DFT results

Sr2RuH6 (space group Fm-3m), +1% biaxial strain in the (001) plane
functional: PBEsol+DMFT
calculated band gap: 2.51 eV

GaAl2N3 (space group #44), -0.75% [001] uniaxial strain
functional: r2SCAN
calculated band gap: 3.86 eV
measured: GaAl2N3 (alloy, P63mc): band gap 4.87 eV (film, optical transmittance and reflectance)

PbHfSe3 (space group P-1)
functional: r²SCAN50
calculated band gap: 3.11 eV

AcOH (space group #166)
functional: MS0
calculated band gap: 3.87 eV

Sr2PbS4 (space group P21/m)
functional: r²SCAN+rVV10
calculated band gap: 1.36 eV

Sr3Lu4O9 (space group #146)
functional: HSE06
calculated band gap: 4.99 eV

AgAuSb (space group #129)
functional: HSE06
calculated band gap: 0.00 eV

Cu2MnGeSe3Te (space group #8)
functional: LAK
calculated band gap: 0.22 eV